As measured, KF (Fm-3m) has a density of 2.48 g/cm³ (cubic, 298 K) and a = 5.348 Å (cubic NaCl). GGA-PBEsol gives potassium fluoride (Fm-3m) a density of 2.579 g cm⁻³, an average nearest-neighbor distance ⟨dNN⟩ of 2.655 Å, a unit-cell parameter a of 5.309 Å and a mean distance d_avg of the 6 nearest atoms from the F site of 2.655 Å.
GGA-PBE gives scandium aluminum phosphide (ScAlP₂) (R-3m) a density of 3.165 g cm⁻³, an average nearest-neighbor distance ⟨dNN⟩ of 2.568 Å, a unit-cell parameter a of 3.674 Å, a length of lattice vector c of 18.03 Å and a mean distance d_avg of the 6 nearest atoms from the P site of 2.601 Å.
In experiments on SbAs (R3m), a = 4.066, c = 10.889 Å (single crystal, 295 K, single-crystal X-ray diffraction). In experiments on SbAs (allemontite, R-3m), the density is 6 g/cm³. GGA-PBEsol gives antimony arsenide (R3m) a density of 6.528 g cm⁻³, an average nearest-neighbor distance ⟨dNN⟩ of 2.741 Å, a unit-cell parameter a of 4.060 Å, a length of lattice vector c of 10.52 Å and a mean distance d_avg of the 3 nearest atoms from the Sb site of 2.741 Å.
GGA-PBEsol predicts that Ni2PI (P3m1) has a density of 6.026 g cm⁻³, an average nearest-neighbor distance ⟨dNN⟩ of 2.233 Å, a unit-cell parameter a of 3.693 Å, a length of lattice vector c of 6.423 Å and a mean distance d_avg of the 4 nearest atoms from the I site of 2.541 Å.
GGA-PBE predicts that scandium aluminum nitride (ScAlN₂) (Pmc2₁) (Pm site ordering, fraction of unlike pairs = 67%) has a density of 3.357 g cm⁻³ and an average nearest-neighbor distance ⟨dNN⟩ of 1.948 Å.
When InLa3 (Pm-3m) is measured, a = 5.075 Å (ordered Cu3Au type). GGA-PBEsol predicts that Cu3Au-type InLa₃ has a density of 7.214 g cm⁻³, an average nearest-neighbor distance ⟨dNN⟩ of 3.510 Å, a unit-cell parameter a of 4.964 Å and a mean distance d_avg of the 12 nearest atoms from the In site of 3.510 Å.
GGA-PBEsol gives Ca2ZrSnO6 (P4/mmm) a density of 4.812 g cm⁻³, an average nearest-neighbor distance ⟨dNN⟩ of 2.180 Å, a unit-cell parameter a of 4.065 Å, a length of lattice vector c of 8.062 Å and a mean distance d_avg of the 12 nearest atoms from the Ca site of 2.867 Å.
GGA-PBE gives potassium magnesium nickel fluoride (K₂MgNiF₆) (Fm-3m) (pressure: 5 GPa) a density of 3.634 g cm⁻³, an average nearest-neighbor distance ⟨dNN⟩ of 2.144 Å and a mean distance d_avg of the 4 nearest atoms from the Ni site of 2.004 Å.
GGA-PBE predicts that GeSi₅ (P31m) has a density of 2.809 g cm⁻³, an average nearest-neighbor distance ⟨dNN⟩ of 2.375 Å, a unit-cell parameter a of 6.731 Å, a length of lattice vector c of 6.420 Å and a mean distance d_avg of the 4 nearest atoms from the Ge site of 2.419 Å.
GGA-PBEsol predicts that Ru₂NF₂Cl (Pmmm) has a density of 5.985 g cm⁻³, an average nearest-neighbor distance ⟨dNN⟩ of 2.080 Å, a unit-cell parameter a of 2.976 Å, a unit-cell edge length b of 4.008 Å, a length of lattice vector c of 6.735 Å and a mean distance d_avg of the 4 nearest atoms from the Ru site of 1.989 Å.
GGA-PBEsol predicts that NiCo3Si8 (Cmmm) has a density of 5.067 g cm⁻³, an average nearest-neighbor distance ⟨dNN⟩ of 2.295 Å, a unit-cell parameter a of 7.539 Å, a unit-cell edge length b of 10.65 Å, a length of lattice vector c of 3.758 Å and a mean distance d_avg of the 8 nearest atoms from the Ni site of 2.328 Å.
GGA-PBEsol predicts that Sn₂SiGeSe₈ (Pmmm) has a density of 5.383 g cm⁻³, an average nearest-neighbor distance ⟨dNN⟩ of 2.551 Å, a unit-cell parameter a of 3.846 Å, a unit-cell edge length b of 8.716 Å, a length of lattice vector c of 8.925 Å and a mean radius of the first coordination shell around the selenium site of 2.607 Å.